First-principles data

At the PBE level, a neutral native Sn interstitial ($\mathrm{Sn_{i}}$) in Ge$_{3}$Sn [P$\bar{4}$m2] (32-site supercell) shows a largest shift of a host atom of 1.717 Å.

According to MACE-MPA-0 (machine-learned potential), ZnMgO$_{2}$ [R3m] has a formation energy of -2.16 eV per atom.

According to PBE, the (11-20) surface of Si3C [R3m] (5.1 Å film) has a surface energy of 1.02 J/m².

At the r²SCAN level, NbAu$_{3}$Se$_{4}$ [P$\bar{4}$3m] shows a formation energy of -0.38 eV per atom.

According to MACE-MPA-0 (machine-learned potential), PdPtGeSi [Pmc2$_{1}$] has a formation energy of -0.54 eV per atom.

At the PBEsol level, Ta$_{2}$MgO$_{6}$(0 0 1) [P4$_{2}$/mnm] (thickness t = 4.6 Å) shows an electron affinity of 5.77 eV.

At the mBJ level, TiZrPb$_{2}$O$_{6}$ [P4mm] (remark: doubtful) shows an electron effective mass of 1.18 electron masses.

According to PBEsol, Ag substituting for Ni (next to 4 Ni and 8 Zn) in CuNi3Zn4 [I4/mmm] (under +1.6% of biaxial strain in the (001) plane, 8.33% Ag) has a density of states within about 0.4 eV of the Fermi level of 0.402 states/eV per atom.

At the PBE level, Zr5Bi3As [P63/mcm] shows a density of states within about 0.4 eV of the Fermi level of 0.616 states/eV per atom.

At the r²SCAN level, the (110) surface of Ag4WO4 [I4/mmm] (9.9 Å film) shows an electron affinity of 3.77 eV.

According to PBE, Sn$_{2}$Au$_{4}$K [I4/mcm] has a volume of 24.6 Å³ per atom. Experimentally, Sn2Au4K (I-4c2) has a volume of 22.86 Å³/atom (diffraction).

At the PBE+D3(BJ) level, As substituting for S ($\mathrm{As_{S}}$) (site 2 of 3) in MoTaS$_{3}$Se [P3m1] (8.33% As doping) (remark: doubtful) shows a density of states within about 0.4 eV of the Fermi level of 0.466 states/eV per atom.